{"compound": "Co9Al2Ga", "space_group": "Immm, no. 71", "method": "DFT-HSE06", "remark": "doubtful: the cell isn't fully relaxed", "cell volume per atom [Å³/atom]": 12}
{"compound": "Ga7N3Sb3As", "space_group": "P1, no. 1", "method": "DFT (LDA)", "density of electronic states g(E) within roughly 0.4 eV on either side of the Fermi level [states/eV per atom]": 0.133}
{"compound": "Y2CuAl3", "space_group": "P3m1", "method": "DFT-PBEsol", "cell parameter a [Å]": 4.428, "c lattice constant [Å]": 7.082, "density [g/cm³]": 4.450, "mean nearest-neighbour distance [Å]": 2.717}
{"compound": "CaMg2S3", "space_group": "C2/m, no. 12", "method": "DFT-PBEsol", "cell volume per atom [Å³/atom]": 19}
{"compound": "LaSn3P4", "space_group": "Pm-3m, no. 221", "method": "DFT-PBEsol", "Debye characteristic temperature from elastic data [K]": 298.4}
{"compound": "CrGe2", "space_group": "P6222, no. 180", "method": "DFT-r2SCAN", "hole effective mass (harmonic mean over directions) [m_0]": 1.362}
{"compound": "ordered In0.2Ga0.8Sb", "space_group": "R3m, no. 160", "system": "at p = 4.5 GPa", "method": "PET-OMAD-S (machine-learned potential)", "softest optical mode frequency at q = 0 (negative if unstable) [cm^-1]": 21.12}
{"compound": "YbMn2Sb2", "space_group": "P-3m1", "method": "AM05+U", "remark": "4f moments left out", "density of electronic states g(E) within roughly 0.2 eV on either side of the Fermi level [states/eV per atom]": 0.377, "largest on-site spin moment [μ_B]": 3.636, "measured": "ordered moment = 3.6 μB (for Mn, give or take 0.1, by neutron diffraction)"}
{"compound": "Ga3P2As", "space_group": "C2/m, no. 12", "method": "DFT-PBEsol", "remark": "without LO-TO splitting", "ω_max(Γ) [cm^-1]": 447}
{"compound": "Sr2Fe2OS2Cl2", "space_group": "I4/mmm, no. 139", "method": "MACE-MPA-0 (machine-learned potential)", "elastic constant C44 [GPa]": 11.33, "Poisson's ratio (Voigt–Reuss–Hill average)": 0.372}
{"compound": "ordered Ta0.5Nb0.5As", "space_group": "Pc, no. 7", "method": "MS-B86bl", "ΔH_mix relative to TaAs (I41md) and NbAs (I41md) [meV atom⁻¹]": -1.937}
{"compound": "MgNb2Ti", "space_group": "P4/mmm, no. 123", "method": "DFT-PBEsol", "E_f [eV atom⁻¹]": 0.2}
{"compound": "TaGe", "space_group": "I41md, no. 109", "system": "in the unit cell of TaP", "method": "TM", "density of electronic states g(E) within roughly 0.2 eV on either side of the Fermi level [states/eV per atom]": 0.781, "mean Fermi speed [10⁵ m/s]": 2.549}
{"compound": "In3Ga5P2As6", "space_group": "R3m, no. 160", "method": "MACE-MPA-0+D3(BJ) (machine-learned potential)", "cell volume per atom [Å³/atom]": 24}
{"compound": "ZrAuZn4", "space_group": "P6/mmm, no. 191", "system": "ε_biax = -0.8% in the (11-20) plane", "method": "DFT-PBEsol", "cell volume per atom [Å³/atom]": 15}
{"compound": "Mg2Cd2Sn2Se5S", "space_group": "Cm", "method": "DFT-r2SCAN", "calculated band gap [eV]": 0.5}
{"compound": "CoPtGe2Si2", "space_group": "R-3m, no. 166", "system": "in the unit cell of CoNiGe2Si2", "method": "DFT-PBEsol", "electron-phonon resistivity at 300 K [μΩ-cm]": 14}
{"compound": "BaSrAlNbO6", "space_group": "F-43m, no. 216", "method": "DFT-r2SCAN", "cell volume per atom [Å³/atom]": 12}
{"compound": "SrAg2Ga", "space_group": "R-3m, no. 166", "system": "uniaxial strain ∥ [1-100]: -0.8%", "method": "r2SCAN+D3(BJ)-ATM", "density of electronic states g(E) within roughly 0.2 eV on either side of the Fermi level [states/eV per atom]": 0.466, "mean Fermi speed [10⁵ m/s]": 7.060, "E(ε) − E(0) [meV atom⁻¹]": 0.428, "uniaxial stress (tension positive) [GPa]": -0.664}
{"compound": "Ti4Ni4In2BiSb", "space_group": "I-4, no. 82", "system": "ε_biax = -1.5% in the (001) plane, all other strains zero", "method": "GW (G₀W₀@r2SCAN)", "calculated direct band gap [eV]": 0.785}
{"compound": "Hf3ZrN4", "space_group": "Cmmm", "method": "DFT-PBEsol", "bulk modulus [GPa]": 280}
{"compound": "AgZn3InTe5", "space_group": "P1, no. 1", "method": "DFT-r2SCAN", "softest optical mode frequency at q = 0 (negative if unstable) [cm^-1]": 33.25}
{"compound": "ordered Cd0.8Hg0.2Te", "space_group": "I-4m2, no. 119", "method": "Stillinger-Weber (force field)", "softest optical mode frequency at q = 0 (negative if unstable) [cm^-1]": 36.20}
{"compound": "La3YSc4Sb4", "space_group": "I4mm, no. 107", "system": "+5.4% [001]/[100] shear strain", "method": "DFT-PBEsol", "softest optical mode frequency at q = 0 (negative if unstable) [cm^-1]": 69.86}
{"compound": "BaAgGe", "space_group": "P4/nmm, no. 129", "method": "SOGGA", "density of electronic states g(E) within roughly 0.2 eV on either side of the Fermi level [states/eV per atom]": 0.707}
{"compound": "BaLaAgO4", "space_group": "I4mm, no. 107", "method": "MACE-MPA-0 (machine-learned potential)", "E_f [eV atom⁻¹]": -2.1}
{"compound": "Ca2TlIO6", "space_group": "R3, no. 146", "method": "AM05", "calculated band gap [eV]": 1.1}
{"compound": "CoNi2", "space_group": "I4/mmm, no. 139", "method": "EAM (force field)", "G_Hill [GPa]": 57.62, "Young's modulus (Voigt–Reuss–Hill average) [GPa]": 151.8, "elastic constant C11 [GPa]": 257.9, "elastic constant C12 [GPa]": 74.64, "elastic constant C13 [GPa]": 103.8, "elastic constant C33 [GPa]": 176.5}
{"compound": "RbNa2AgO2", "space_group": "Pnnm, no. 58", "method": "DFT-HSE06", "E_f [eV atom⁻¹]": -1.0}
{"compound": "CrMn2Ni", "space_group": "Fm-3m", "system": "+1.2% biaxial strain in the (001) plane", "method": "optPBE-vdW", "remark": "doubtful", "density of electronic states g(E) within roughly 0.2 eV on either side of the Fermi level [states/eV per atom]": 1.176, "mean Fermi speed [10⁵ m/s]": 2.068, "spin polarization near the Fermi level [%]": -44.46, "largest on-site spin moment [μ_B]": 2.660, "E(ε) − E(0) [meV atom⁻¹]": 0.451, "mean biaxial stress (tension positive) [GPa]": 0.868}
{"compound": "Y3InSc4Te4", "space_group": "I4mm, no. 107", "method": "DFT (LDA)", "remark": "doubtful: it includes the strain energy of another functional's geometry", "E_f [eV atom⁻¹]": -0.8}
{"compound": "B1 lead sulfide", "system": "ε = +1% along [110], all other strain components zero", "method": "DFT-HSE06", "calculated direct band gap [eV]": 0.896, "E(ε) − E(0) [meV atom⁻¹]": 0.796, "uniaxial stress (tension positive) [GPa]": 0.959, "measured": "unstrained PbS (rocksalt, Fm-3m): smallest direct gap = 0.41 eV (300 K)"}